Calculated properties

HSE run on bixbyite V2O3 finished: calculated Eg (direct) = 2.22 eV, D_calc = 4.83 g cm⁻³, ΔE vs. competing phases = -74 meV per atom [experiment: V2O3 (corundum, R-3c): density 4.87 g/cm³ (given as specific gravity); V2O3 (monoclinic, antiferromagnetic insulator, C2/c): band gap 0.75 eV (single crystal, optical conductivity)]
HSE run on BaFe2O4 (Cmc2_1, #36) finished: calculated Eg (direct) = 4.69 eV